Simulation summary

- Cu2TcBr6 (P21/c): HSE06 hybrid DFT calculated electronic band gap 1.6 eV
- SnGe₂O₆ (P4₂/mnm, tetragonal): G0W0@r²SCAN one-shot GW band gap adopted for the impact-ionization rate calculation 3.89 eV, onset energy of fast impact ionization for holes (G0W0) 9.0 eV, electron lifetime τ(E_c + 15 eV) from G_0W_0 7.20 fs
- AuCrTe2 (R3m): r2SCAN meta-GGA ΔE_f -0.2 eV/atom
- MgB₄ (Pnma, orthorhombic): DFT-LDA bulk modulus K 170 GPa
- CsSH (I4/m): r²SCAN+rVV10 calculated electronic band gap 3.8 eV
- BaLa₄Ti₄O₁₅ (P3c1, trigonal): r2SCAN meta-GGA atomic volume 13 Å^3/atom
- BaSi (Cmcm): Meep, on r²SCAN wire grid polariser extinction ratio (ER) at 365 nm 31.7 dB, wire-grid pass-axis transmission (365 nm) 65 %
- VW₃ (Immm, orthorhombic): r2SCAN meta-GGA G-modulus 128 GPa, modulus of elasticity 335 GPa
- GaAlN₂ (Pmc2₁, orthorhombic): r2SCAN meta-GGA net magnetization 0.0 Bohr magnetons per atom
- MgZn₄O₅ (P3m1, trigonal): r2SCAN meta-GGA maximum thickness-mode coupling k_t² for longitudinal bulk acoustic waves 10.7 %, maximum longitudinal piezoelectric coefficient d_33 13.2 pC/N, e_33,max 1.37 C/m², maximum e31,f 1.34 C/m², g_33,max 128.7 mV m/N, maximum energy harvesting figure of merit e31,f²/ε 21.1 GPa
- ScVO₂(SeO₃)₂ (P2₁/c, monoclinic): HSE06 hybrid DFT calculated electronic band gap 4.1 eV
- Cu₃AsS₄ (P-43m, cubic): HSE06 hybrid DFT calculated E_g^dir 0.60 eV, calculated E_g (with SOC) 0.12 eV, density 4.43 g/cm3, energy relative to the most stable decomposition products 29 meV per atom [experimental value: Cu3AsS4 (Pmn21): smallest direct gap = 1.44 eV (optical and photocurrent spectra), band gap = 1.24 eV; Cu3AsS4 (enargite, Pmn21): density = 4.4 g/cm³ (specific gravity)]
- Ca₂NdNbO₆ (Pc, monoclinic), (111) face: r2SCAN meta-GGA specific surface energy 1.2 J/m^2
- gamma-Ga (Cmcm, orthorhombic): r²SCAN, with independent particles imaginary part of the film's refractive index at 193 nm 2.22, film refractive index at 193 nm 0.24
- V₃MoO₆ (R3, rhombohedral): r²SCAN+U+rVV10, for one domain at 0 K unsigned longitudinal piezoelectric modulus d in the c direction 1.2 pC/N
- LaMoO4 (C2/c): r²SCAN+U, with HSE06's ε∞ static dielectric constant ε_0 24